Crystal  Symmetry  Theory  Result  experiment
CsBaUCl6  #163  r2SCAN+U  mean Bader charge (Cs) 0.90 e; mean Bader charge (Ba) 1.63 e; mean Bader charge (U) 2.14 e; mean Bader charge (Cl) -0.78 e  -
CaSc4Rh5  P4/mmm  r²SCAN  plasma frequency 4.52 eV; rms Fermi velocity 7.13 ×10⁵ m/s; resistivity times mean free path 18.6 ×10⁻¹⁶ Ω m²; lowest plasma frequency 4.41 eV; highest plasma frequency 4.74 eV; resistivity times mean free path along best axis 17.4 ×10⁻¹⁶ Ω m²  -
PdPtCuGa  #47  r²SCAN  nearest neighbours (Pd–Cu) 2.64 Å; nearest neighbours (Pt–Ga) 2.64 Å  -
Dy2AuAl6Si4  #166  r²SCAN  electrons per atom (filled shells, Si 3p) 3.2; band centre from the Fermi level (filled shells, Si 3p) -3.49 eV  -
RbLaZnSe3  #63  HSE  calculated band gap 3.00 eV  -
RbCuO  #139  r²SCAN  volume 21.8 Å³/atom  volume = 22.04 Å³/atom (diffraction)
Sr2Ag(AsO4)2  #12  r²SCAN  net magnetic moment 0.00 μB/atom  -
CuIn2Se3S  #1  r2SCAN+rVV10  interband ε2 (0.5 eV) 15; interband ε2 (0.75 eV) 7.8; interband ε2 (1 eV) 2.6; interband ε2 (1.25 eV) 1.3; interband ε2 (1.5 eV) 0.83; interband ε2 (2 eV) 0.90  -